Task: estimate the r²SCAN result for grossite (calcium dialuminate).
Answer: εs 8.7
In experiments on it, the static permittivity is 8.45 (powder, microwave dielectric measurement).

Q: What does r²SCAN give for Ag7CuCr8Zr8S32 (Fmm2, orthorhombic)?
A: The shear modulus of elasticity is 28 GPa and the Young modulus is 74 GPa.

Task: estimate the vdW-DF3-opt2 result for gallium(III) telluride (Ga2Te3) (Cc, monoclinic).
Answer: density 5.51 g/cm^3 and E_hull (compound itself excluded from the hull) -5 meV/atom
In the lab, Ga2Te3 (α, F-43m) shows a density of 5.57 g/cm³ (300 K).

Q: What does r²SCAN give for a (130)-oriented surface of Ca2Au3Ga5 (Ibam, orthorhombic)?
A: The γ_surf is 0.91 J/m2.

Task: estimate the r²SCAN result for a neutral vacant Ag site (Va_Ag) in Ag2MgGeTe4 (I-42m, tetragonal) (Ag-rich).
Answer: formation energy 0.41 eV

Task: estimate the r²SCAN0 result for Sr23Hf4VO32 (Cmmm, orthorhombic).
Answer: volume per atom 16.9 Å3/atom

Task: estimate the r²SCAN result for natisite-type lithium titanium silicate.
Answer: shear modulus of elasticity 69 GPa and Young modulus 171 GPa

Q: What does r²SCAN give for MgBeTe2 (I-42d, tetragonal)?
A: The r2SCAN electronic dielectric constant is 5.96.

Task: estimate the r²SCAN result for a (112)-oriented surface of Pd6InBi (P4/mmm, tetragonal).
Answer: γ_surf 1.16 J/m2

Task: estimate the r²SCAN result for a neutral vacant Zn site (Va_Zn) in YPt2Zn3 (P6/mmm, hexagonal).
Answer: change in net magnetic moment per vacancy 0.00 μ_B

Q: What does r²SCAN give for Sr23Hf4RuO32 (Cmmm)?
A: The shear modulus of elasticity is 59 GPa and the Young modulus is 146 GPa.

Q: What does r²SCAN give for LiNdTiO4 (P4/nmm, tetragonal)?
A: The density is 5.22 g/cm^3 and the E_hull (compound itself excluded from the hull) is 15 meV/atom.

Q: What does the Wannier-Mott model (on r²SCAN's masses and permittivity) give for In3GaO6 (Ia-3, cubic) (remark: by the Wannier-Mott model)?
A: The theoretical exciton binding energy Eb accounted for in the optical band gap is 0.15 eV.

Task: estimate the r²SCAN result for Ar at an interstitial site (Ar_i) in Co2AlSi2 (P-3m1, trigonal).
Answer: binding energy Eb of one inserted Ar atom -9.13 eV, partial atomic volume of a single added Ar atom 20.8 Å3 and change in the cell's net magnetic moment due to a single argon interstitial 0.00 μ_B

Q: What does r²SCAN, against HSE06's band edges give for a P-for-O substitution (P_O) in Al17O21N3 (P1, triclinic)?
A: The defect-related photoluminescence (PL) peak energy is 2.60 eV and the classical capture barrier is 1.48 eV.

Task: estimate the HSE06+D3 result for antimony telluride (Sb2Te3) (Pnma, orthorhombic).
Answer: theoretical minimum direct band gap 0.91 eV, theoretical band gap with SOC 0.53 eV, density 6.81 g/cm^3 and E_hull (compound itself excluded from the hull) 34 meV/atom
In experiments on Sb2Te3 (R-3m), the density is 6.5 g/cm³ (300 K). In experiments on Sb2Te3 (phase not stated), the band gap is 0.3 eV (thermal gap, slowly crystallized samples; zero gap also reported).